| formula | symmetry | case | method | remark | result | experimental value |
|---|---|---|---|---|---|---|
| MgZn3O4 | Cc | -2% biaxial strain in the (001) plane | GGA-PBEsol | - | mean atomic volume 11.6 Å3/atom | - |
| BaSb2O6 | P-31m | +0.8% biaxial strain in the (0001) plane | SevenNet-0 (machine-learned potential) | - | mean atomic volume 16.5 Å3/atom | unstrained BaSb2O6 (P-31m): volume 15.59 Å³/atom (294 K, diffraction) |
| CaAl2HfO6 | R32 | - | GGA-PBE | without LO-TO splitting | highest optical phonon frequency at Γ 762 1/cm | - |
| BN | Fmm2 | - | PET-OMAD-S (machine-learned potential) | doubtful: it includes the strain energy of another functional's geometry | ΔE relative to R3m 1.20 meV/atom | - |
| antiperovskite Cr3PtN | - | +1.2% biaxial strain in the (111) plane | MACE-MPA-0 (machine-learned potential) | - | mean atomic volume 11.4 Å3/atom | - |
| TaSbS5 | I4mm | - | GGA-PBE | - | crystal density 2.923 g cm⁻³; mean NN distance 2.372 Å; lattice parameter a 6.151 Å; lattice parameter c 13.90 Å; average S-site bond length (2 nearest neighbors) 2.597 Å | - |
| hcp Cu | P63/mmc | - | PET-MAD-S 1.6 (machine-learned potential) | - | bulk modulus K 138 GPa | Cu (Fm-3m): bulk modulus 131 GPa |
| Ge2Si | C2/m | - | GGA-PBEsol | - | E_f 0.01 eV/atom | - |
| MgCdHgS3 | P3m1 | - | revPBE | - | mean atomic volume 26.0 Å3/atom | - |
| Ruddlesden-Popper Sr2MnO4 | - | +1% uniaxial strain along [110] | GGA-PBEsol | doubtful | conduction-band effective mass 0.38 m0 | - |
| Re3Mn3In2C2 | P4mm | +1% biaxial strain in the (110) plane | r²SCAN | not the ground state | calculated bandgap energy 0.00 eV | - |
| Sr2ZrSnO6 | P4/mmm | - | GGA-PBE | - | E_f -2.66 eV/atom | - |
| SrTiO3 | P4/mbm | - | GW (G0W0@PBE) | - | calculated bandgap energy 3.30 eV | SrTiO3 (Pm-3m): band gap 3.26 eV (an indirect gap, at a low temperature, by optical absorption, on a single crystal) |
| CdGeSi2O7 | C2 | - | PBE0 | - | calculated bandgap energy 5.39 eV | - |
| zinc blende CdS | - | - | HSE | - | calculated bandgap energy 2.16 eV | band gap 2.5 eV (cubic, direct) |
| BiSbTe3 | - | 2D sheet, +0.75% uniaxial strain in its plane, at right angles to a shortest lattice vector | GGA-PBEsol | - | strain energy per atom 0.249 meV/atom; uniaxial stress as force per unit width (positive for tension) 0.413 N/m | - |
| Sn2Si6C5Ge3 | P3m1 | - | LDA | - | density of states N(E) averaged over approximately EF ± 0.4 eV 0.172 states/eV per atom | - |
| NaCuO | I4/mmm | -3.6% biaxial strain in the (001) plane | SevenNet-0 (machine-learned potential) | - | strain energy per atom 15.71 meV/atom; mean biaxial stress (tension positive) -4.833 GPa | - |
| IrRu | P4/mmm | - | GGA-PBEsol | - | density of states N(E) averaged over approximately EF ± 0.4 eV 0.904 states/eV per atom | - |
| WNiAl3 | I4mm | at 5 GPa | GGA-PBE | - | lattice parameter a 3.096 Å; lattice parameter c 14.36 Å; crystal density 7.802 g cm⁻³; mean NN distance 2.574 Å; distance from nickel to the closest atom in its first coordination shell 2.501 Å; distance from nickel to the furthest atom in its first coordination sphere 3.096 Å | - |
| W3MoTe8 | P-6m2 | +2.4% uniaxial strain along [11-20], other dimensions held | GGA-PBEsol | doubtful | directional harmonic mean hole mass ⟨1/mh*⟩⁻¹ 1.312 m0 | - |
| Ba3TaTi2O9 | P4/mmm | - | revPBE | doubtful | spin polarisation of the electronic states near the Fermi level 15.00 % | - |
| MgZnSe2 | P3m1 | +1.6% biaxial strain in the (0001) plane | PBEsol+D3(BJ) | - | strain energy per atom 3.497 meV/atom; mean biaxial stress (tension positive) 1.425 GPa | - |
| NbHfO4 | Cmmm | at 8 GPa | MACE-MPA-0 (machine-learned potential) | - | mean atomic volume 12.1 Å3/atom | - |